PBE+D3 gives Si4C3Ge [No. 38] (remark: doubtful: it includes the strain energy of another functional's geometry) a heat of formation of 0.19 eV per atom.
LDA predicts that GeBi3SbTe7 [No. 156] (-0.75% biaxial strain in the (0001) plane) has a CBM effective mass of 0.11 m0.
PBE gives CoNiAl2 [No. 25] (+0.5% uniaxial strain along [001]) a distance from aluminum to the furthest atom in its first coordination sphere of 2.793 Å and an average transverse strain of -0.148 %.
PBE gives TaWS3Se [P3m1] (+1% biaxial strain in the (0001) plane) a calculated electronic band gap of 0.00 eV.
Experiment gives FePt (P4/mmm) a band gap of 0 eV (metallic, no gap). PBE gives iron platinum (FePt) [No. 166] a calculated electronic band gap of 0.00 eV.
PBE+D3(BJ) gives B4NPAs2 [No. 25] (at 6 GPa) an atomic volume of 12.7 Å³ per atom.
r2SCAN gives Hf3GeO8 [No. 115] (remark: doubtful: it includes the strain energy of another functional's geometry) a heat of formation of -3.21 eV per atom.
revPBE gives Ce2SbO2 [No. 139] a magnetic moment of 0.20 Bohr magnetons per atom.
PBE+SOC predicts that ordered Hf0.75Zr0.25 [No. 25] (at 2 GPa) has a mean density of states in a window of roughly ±0.2 eV centred on EF of 0.811 states/eV per atom and a Fermi velocity averaged over the Fermi surface of 3.212 10⁵ m/s.
LDA gives PSN (Pb2ScNbO6) [No. 25] (remark: doubtful: it includes the strain energy of another functional's geometry) a heat of formation of -2.61 eV per atom.
PBEsol predicts that laffittite (AgHgAsS3) (-4.5% biaxial strain in the (001) plane, other dimensions held) has a CBM effective mass of 0.89 m0.
As measured, Rh (Fm-3m) at ambient pressure has a volume of 13.75 Å³/atom (diffraction). MEAM (force field) predicts that hcp Rh [P63/mmc] (at 3 GPa) has an atomic volume of 13.6 Å³ per atom.
vdW-DF predicts that ScInAlGaO6 [No. 146] (-2.25% biaxial strain in the (0001) plane, other dimensions held) has a CBM effective mass of 0.38 m0.
PBE gives CrHI [No. 194] (on the lattice of VHI) a mean density of states in a window of roughly ±0.2 eV centred on EF of 0.261 states/eV per atom, a near-EF spin polarization of 100 % and a max. atomic spin moment ms of 3.421 μB.
Experiment gives ThO2 (Fm-3m) a highest zone-centre phonon of 466 cm⁻¹ (by Raman spectroscopy, on a single crystal). PET-MAD-S 1.6 (machine-learned potential) gives thorium oxide (ThO2) [No. 225] (+1.8% shear strain between [001] and [110]) (remark: without LO-TO splitting) a highest optical phonon frequency at Γ of 446 1/cm.
PBEsol predicts that tetragonal lithium indate (at 5 GPa) has a directionally averaged hole effective mass (harmonic mean) of 0.914 m0.